Within HSE12s, the (11-20) surface of CaNbB4 (space group P6/mmm) (9.3 Å film) is found to have a calculated energy gap of 0.0 eV.
BaCoSi (space group #129) was studied in r²SCAN, where its cell volume per atom equals 26 Å3/atom.
Within LDA, Br₃FPdTl₂ (space group #38) is found to have a calculated largest spacing between adjacent energy levels near the Fermi level of 0.778 eV and a calculated HOMO-LUMO gap of 0.495 eV.
A neutral missing P atom (next to 1 Hf and 8 Ti) in HfP₂Ti₃ (space group #107) (supercell size: 30 atoms) was studied in r²SCAN, where its density of states N(E) averaged over approximately EF ± 0.4 eV equals 0.653 states/eV per atom.
Within vdW-DF2, the (010) face of CoFeSi (space group #62) (5.6 Å thick) is found to have an E_vac − EF of 5.1 eV.
Cd₂MgS₃ (space group #9) was studied in HSE, where its a-axis lattice constant equals 7.113 Å, its unit cell dimension b equals 12.32 Å, its lattice constant c equals 7.119 Å, its crystal density equals 3.899 g/cm³, its mean nearest-neighbour distance equals 2.482 Å and its conventional-cell β equals 109.5 °.
The (100) face of S₂SnSr (space group #11) (8.4 Å thick) was studied in r²SCAN+D3(BJ)-ATM, where its surface energy γ equals 0.5 J/m2.
Within r²SCAN, the (010) face of MoNTa (space group #8) (4.4 Å thick) is found to have a surface energy γ of 2.7 J/m2.
In experiments on O3Y2 (Ia-3), the volume is 14.87 Å³/atom (diffraction). Gd2S3-type O₃Y₂ (space group #62) was studied in r²SCAN+rVV10, where its cell volume per atom equals 13 Å3/atom.
S substituting for N (site 2 of 3) in Hf3Zr2TiN6 (space group P-3m1) (1 in 24) was studied in r²SCAN, where its density of states N(E) averaged over approximately EF ± 0.4 eV equals 0.312 states/eV per atom.
Within r²SCAN, Zn incorporated on the Cu sublattice in Cu₄Nb₄Si₄Ta (space group #87) (site fraction 1/8) is found to have an a-axis lattice constant of 10.18 Å, a lattice constant c of 3.602 Å, a mean distance between the dopant and its 12 nearest neighbours of 2.672 Å and an atomic volume change ΔΩ/Ω0 of 0.582 %.
Within BLYP, the (101̄0) face of BaRh₂Sn (space group #194) (11.8 Å thick) (remark: doubtful: it includes the strain energy of another functional's geometry) is found to have a surface energy γ of 1.0 J/m2.
Li₃NaS₄ (space group #21) was studied in GGA-PBEsol, where its calculated energy gap equals 1.5 eV.
A neutral C vacancy (site 3 of 7) in Zr3Ta4C7 (space group P1) (42-atom cell) was studied in LDA, where its density of states N(E) averaged over approximately EF ± 0.4 eV equals 0.260 states/eV per atom.
An atomically thin sheet of PS₂SeZn (space group #12) (2-layer-thick film) was studied in r²SCAN+D3(BJ), where its calculated lowest direct bandgap equals 2.521 eV.
Al incorporated on the In sublattice (site 2 of 4) in As₃In₄N (space group #4) (site fraction 1/16) was studied in HSE12, where its calculated HOMO-LUMO gap equals 0.066 eV.
The (11-20) surface of Sr2PdCuAs2 (space group P-6m2) (6.3 Å film) was studied in r²SCAN, where its mean nearest-neighbour distance equals 2.615 Å, its extent of the slab's atomic coordinates along the surface normal equals 4.374 Å and its shortest nearest-neighbor distance equals 2.316 Å.
Within GGA-PBEsol, Ag₃CuGa₈V₂Zr₂ (space group #42) is found to have a total magnetic moment per atom of 0.1 Bohr magnetons per atom.
Co₃Fe₂Ga (space group #164) was studied in PET-OMat-S (machine-learned potential), where its stiffness matrix element C44 equals 70.80 GPa, its Hill-averaged Poisson ratio equals 0.305, its longitudinal sound speed in the polycrystalline material equals 5.902 km s⁻¹, its transverse acoustic velocity vT in polycrystalline form equals 3.124 km s⁻¹ and its elastic Debye temperature θD equals 458.6 K.
NZnZr₂ (space group #166) was studied in HSE, where its density of states N(E) averaged over approximately EF ± 0.2 eV equals 0.364 states/eV per atom and its Fermi velocity averaged over the Fermi surface equals 4.910 10⁵ m/s.
Within r²SCAN, Al incorporated on the Cu sublattice in B2 CuPd (space group #221) (site fraction 1/16) is found to have a density of states N(E) averaged over approximately EF ± 0.4 eV of 0.578 states/eV per atom.
N₃NbSr₂ (space group #15) was studied in r²SCAN, where its cell volume per atom equals 18 Å3/atom.
Within HISS, the (110) face of Ag₃Y₄Zn (space group #123) (5.0 Å thick) (remark: doubtful: it includes the strain energy of another functional's geometry) is found to have a surface energy γ of 1.1 J/m2.
Se incorporated on the Sb sublattice (site 1 of 4) in AlAs₂In₃Sb₂ (space group #8) (site fraction 1/8) was studied in PET-MAD-S 1.6 (machine-learned potential), where its ΔE_sub equals -0.8 eV.